Calculated properties

Within DFT (PBEsol), Li2Au2SeS [C2/m] (+1% biaxial strain in the (010) plane) is found to have an energy relative to the unstrained structure of 0.476 meV/atom and a ⟨σ_∥⟩ (tension positive) of 0.359 GPa.

tetragonal CrAgLiO4 [I-4] (uniaxially strained by +3.6% along [001]) was studied in GW (G0W0@HSE06), where its strong optical absorption onset E_onset at 10 μm⁻¹ equals 4.813 eV, its reflectance R at λ = 589 nm equals 10.87 %, its optical constant n at 589 nm equals 1.984, its optical extinction coefficient at a wavelength of 589 nm equals 0.000, its optical constant n at 193 nm equals 1.935 and its optical extinction coefficient at a wavelength of 193 nm equals 0.450.

Within DFT (r2SCAN), orthorhombic ZrO2 [Pbca] is found to have a V/N of 13.4 Å^3/atom. As measured, ZrO2 (P21/c) has a volume of 11.88 Å³/atom (diffraction).

Within DFT (r2SCAN), tetragonal CrTaTi2 [P4/mmm] is found to have a mass density of 8.690 g/cc, an average nearest-neighbour interatomic distance of 2.668 Å, a lattice parameter a of 3.031 Å, a c lattice constant of 6.836 Å and a ⟨d⟩ from the Cr site to its 8 NNs of 2.588 Å.

Within DFT (r2SCAN), UAu2 [Cmmm] (+1% biaxial strain in the (001) plane) is found to have a total magnetic moment per atom of 0.00 μB/atom.

Within LAK, orthorhombic ordered In1.5Ga0.5NAs [Pmm2] (remark: doubtful: it includes the strain energy of another functional's geometry) is found to have an E_form of -0.09 eV per atom.

rhombohedral Ag2TeCl6 [R-3] ((11-20)-plane biaxial strain: +0.5%) was studied in rev-vdW-DF2, where its energy relative to the unstrained structure equals 0.046 meV/atom and its ⟨σ_∥⟩ (tension positive) equals 0.126 GPa.

rhombohedral Ga3Zn3Cd2 [R32] was studied in PET-OMAD-S (machine-learned potential), where its V/N equals 17.6 Å^3/atom.